Calculated properties

Ni3Al4 [C2/m]; DFT-PBEsol; ΔE_f: -0.40 eV per atom
orthorhombic Nb2WCN2(010) [Amm2], 17.7 Å film; DFT-PBE; density of states within about 0.2 eV of the Fermi energy: 0.292 states/eV per atom
orthorhombic Fe7Co5Pt2 [Cmmm]; DFT-PBEsol; density of states within about 0.4 eV of the Fermi energy: 0.760 states/eV per atom; spin polarization near E_F: -56.05 %; largest local spin magnetic moment μ_spin: 2.941 μB
rock-salt titanium monocarbide [Fm-3m]; DFT-PBEsol; density of states within about 0.4 eV of the Fermi energy: 0.161 states/eV per atom; direction-averaged Drude plasma frequency: 3.603 eV; direction-averaged ρλ: 23.19 10⁻¹⁶ Ω m²
wurtzite gallium(III) phosphide(10-10) [P63mc], 13.4 Å film; HSE06@PBE; E_vac − E_VBM: 5.67 eV [lab value: GaP (F-43m): ionisation energy 6.05 eV]
monoclinic GaAl2N3 [Cm]; DFT-PBEsol; computed band-gap energy: 3.26 eV [lab value: GaAl2N3 (alloy, P63mc): band gap 4.87 eV (film, optical transmittance and reflectance)]
orthorhombic Mg3NiC4(010) [Immm], 6.5 Å film; DFT-PBEsol; average distance from each atom to its closest neighbor: 1.762 Å; slab thickness d between the centres of the outermost atoms: 5.475 Å; minimum distance between any two atoms: 1.290 Å
CoNi2 [P-3m1], (0001) surface, 18.0 Å film; DFT-r2SCAN; density of states within about 0.2 eV of the Fermi energy: 0.980 states/eV per atom; spin polarization near E_F: -71.23 %; largest local spin magnetic moment μ_spin: 1.915 μB